Simulation summary

HSE06 run on TiS3, neutral S vacancy (3-fold site) in a sheet, 32-atom cell (remark: doubtful) finished: electron affinity = 4.82 eV
optB88-vdW run on SiSSe (space group No. 156), 2D sheet, 1L (remark: doubtful) finished: electron affinity = 5.55 eV
HSE06@PBE run on Pb3S2Se (space group I4/mmm), (110) surface, 12.2 Å film finished: electron affinity = 3.19 eV
HSE06 run on Zn5S2Se2Te(100) (space group No. 119), film thickness 8.1 Å finished: electron affinity = 3.38 eV
LDA run on magnesium carbonate (MgCO3) (space group No. 62), (110) facet, film thickness 7.0 Å finished: electron affinity = 2.99 eV
PBE+D3(BJ) run on B2 cesium bromide(110), film thickness 9.0 Å finished: electron affinity = 1.09 eV
PBEsol run on diamond-cubic germanium(001), H-terminated 21.3 Å slab finished: electron affinity = 3.90 eV
HSE06 run on ordered WTe0.25S1.75, 2D sheet (remark: doubtful: the step to a band edge, which was taken from another method's bands, may not hold here) finished: electron affinity = 5.64 eV
PBE run on CdZn2S2Se(100) (space group No. 44), film thickness 8.0 Å finished: electron affinity = 4.03 eV
rev-vdW-DF2 run on orthorhombic GeS (space group Pnma), sheet, 2 layers finished: electron affinity = 3.70 eV; vs measured: GeS (Pnma): electron affinity = 4.11 eV (photoemission ionisation energy minus band gap)
HSE06@PBE run on monoclinic hafnium oxide(001) (space group No. 14), film thickness 5.2 Å finished: electron affinity = 2.29 eV; vs measured: HfO2 (phase not stated): electron affinity = 2.7 eV
rev-vdW-DF2 run on WMoS3Se (space group Cm), sheet, 1 layer (remark: doubtful) finished: electron affinity = 4.31 eV